{"formula": "triclinic copper tungstate", "xc": "vdW-DF2", "lattice constant a [Å]": 4.881, "lattice constant b [Å]": 5.025, "lattice constant c [Å]": 6.145, "cell angle α [degrees]": 87.38, "cell angle β [degrees]": 80.35, "cell angle γ [degrees]": 86.02, "expt.": "a = 4.709, b = 5.845, c = 4.884 Å (triclinic cuproscheelite, powder x-ray diffraction, on the paper's own axes)"}
{"formula": "scheelite-type CaMoO4", "sg": "I41/a", "xc": "HSEsol", "remark": "the highest polar mode's", "TO phonon at Γ [cm⁻¹]": 824}
{"formula": "orthorhombic HgCl2 (mercuric chloride)", "sg": "No. 62", "case": "based on the r²SCAN-rVV10 crystal structure", "xc": "G0W0@HSE06", "computed band gap [eV]": 5.52, "expt.": "band gap = 4.4 eV"}
{"formula": "rhombohedral Al2Li3", "sg": "No. 166", "xc": "DFT-PBE", "lattice constant a [Å]": 4.454, "lattice constant c [Å]": 14.094, "expt.": "a = 4.482, c = 14.18 Å (powder X-ray diffraction)"}
{"formula": "orthorhombic Sn2Ga2S5", "sg": "No. 33", "xc": "PBE0", "volume [Å³/atom]": 24.4, "expt.": "volume = 23.33 Å³/atom (diffraction)"}
{"formula": "antifluorite sodium sulfide", "sg": "No. 225", "case": "at the r2SCAN geometry", "xc": "AFQMC, under hydrostatic pressure", "remark": "in a supercell of 12 atoms, carried to the infinite crystal by the RPA", "bulk modulus [GPa]": 30, "expt.": "bulk modulus = 49.4 GPa (antifluorite)"}
{"formula": "calcite calcium carbonate", "xc": "revPBE, Reuss's bound, as under hydrostatic pressure", "bulk modulus [GPa]": 64, "expt.": "bulk modulus = 71 GPa (calcite)"}
{"formula": "orthorhombic Cs2HgCl4 (cesium tetrachloromercurate)", "sg": "No. 62", "xc": "PBE0", "volume [Å³/atom]": 38.6, "expt.": "volume = 35.76 Å³/atom (295 K, diffraction)"}
{"formula": "Na2Ti6O13", "sg": "C2/m", "case": "on the r2SCAN structure", "xc": "B3LYP", "computed least direct gap [eV]": 4.91, "expt.": "band gap = 3.5 eV (powder)"}
{"formula": "ZnSeO3", "sg": "Pbca", "xc": "DFT-PBEsol", "volume [Å³/atom]": 13.4, "expt.": "volume = 13.40 Å³/atom (diffraction)"}
{"formula": "cubic Hf3N4", "sg": "I-43d", "xc": "r²SCAN+D4", "bulk modulus [GPa]": 223, "expt.": "bulk modulus = 250 GPa (cubic Th3P4 type, approximate, preliminary, pressure derivative fixed at 4)"}
{"formula": "trigonal Bi2Cs3I6Cl3", "sg": "No. 164", "xc": "r²SCAN-L", "lattice constant a [Å]": 8.337, "lattice constant c [Å]": 10.094, "expt.": "a = 8.244, c = 10.034 Å (trigonal layered <111> halide perovskite, 300 K, synchrotron powder XRD refinement)"}
{"formula": "orthorhombic terbium manganite", "xc": "PBE+D3", "electronic permittivity": 8.75, "expt.": "electronic permittivity = 5.37 (orthorhombic distorted perovskite, single crystal, along b, infrared reflectivity)"}
{"formula": "cotunnite-type lead bromide", "sg": "No. 62", "xc": "vdW-DF3-opt2", "lattice constant a [Å]": 7.985, "lattice constant b [Å]": 4.729, "lattice constant c [Å]": 9.605, "expt.": "a = 8.059, b = 4.732, c = 9.54 Å (diffraction, on the paper's own axes)"}
{"formula": "orthorhombic Cu2Cs3I5", "sg": "No. 62", "xc": "HSE06+D3", "computed least direct gap [eV]": 3.98, "expt.": "optical gap = 4.25 eV (as the lowest-energy peak, at 10 K, by photoluminescence excitation spectroscopy, on a single crystal)"}
{"formula": "calcium magnesium orthosilicate olivine", "xc": "rVV10", "lattice constant a [Å]": 11.146, "lattice constant b [Å]": 6.413, "lattice constant c [Å]": 4.867, "expt.": "a = 11.11, b = 6.389, c = 4.828 Å (diffraction, on the paper's own axes)"}
{"formula": "half-Heusler BiPdEr", "xc": "r²SCAN0", "elastic constant C33 [GPa]": 152, "elastic constant C44 [GPa]": 52.6, "elastic constant C66 [GPa]": 52.6}
{"formula": "orthorhombic gadolinium manganite", "xc": "PBE0", "volume [Å³/atom]": 11.6, "expt.": "volume = 11.59 Å³/atom (diffraction)"}
{"formula": "C49 zirconium disilicide", "xc": "DFT-PBE", "formation energy [eV/atom]": -0.67, "expt.": "formation enthalpy = -159 kJ/mol (298 K)"}
{"formula": "M-type hexaferrite BaFe12O19", "xc": "PBE0", "formation energy [eV/atom]": -1.86}
{"formula": "spinel zinc chromite", "xc": "DFT-PBEsol", "spin moment of Cr [μB]": 2.28}
{"formula": "B2 ScIr", "sg": "Pm-3m", "xc": "optB86b-vdW", "volume [Å³/atom]": 16.5, "expt.": "volume = 16.48 Å³/atom (diffraction)"}
{"formula": "khatyrkite (copper dialuminide)", "xc": "revPBE+D3", "elastic constant C33 [GPa]": 218, "elastic constant C44 [GPa]": 33.7, "elastic constant C66 [GPa]": 53.0}
{"formula": "Cs3As", "sg": "P63cm", "xc": "AM05", "computed band gap [eV]": 0.00}
{"formula": "monoclinic CuBa2TeO6", "sg": "No. 12", "xc": "DFT (LDA)", "formation energy [eV/atom]": -2.09}
{"formula": "AlAs (aluminum arsenide)", "case": "at the r2SCAN geometry", "xc": "QSGW", "computed band gap [eV]": 2.82, "expt.": "band gap = 2.2 eV (0 K)"}
{"formula": "CuN3", "sg": "I41/a", "case": "on the r2SCAN structure", "xc": "LC-ωPBE", "computed least direct gap [eV]": 6.94, "expt.": "band gap = 4.17 eV"}
{"formula": "Sc5Ga3", "sg": "P63/mcm", "xc": "B3LYP", "lattice constant a [Å]": 8.116, "lattice constant c [Å]": 6.114, "expt.": "a = 8.067, c = 6.036 Å (Si3Mn5 type)"}
{"formula": "CsTi3Bi5", "sg": "P6/mmm", "xc": "BEEF-vdW, Reuss's bound, as under hydrostatic pressure", "bulk modulus [GPa]": 16}
{"formula": "cubic iron germanide", "xc": "r²SCAN+D3", "remark": "in its own antiferromagnetic order", "magnetic moment [μB/atom]": 0.00, "expt.": "saturation moment per atom = 0.5 μB (B20, bulk, field-saturated helimagnet)"}
{"formula": "AlB2-type TaB2", "sg": "P6/mmm", "xc": "r²SCAN0", "volume [Å³/atom]": 9.0, "expt.": "volume = 8.98 Å³/atom (diffraction)"}
{"formula": "vacancy-ordered double perovskite cesium tellurium iodide", "xc": "DFT-PBEsol", "formation energy [eV/atom]": -0.82}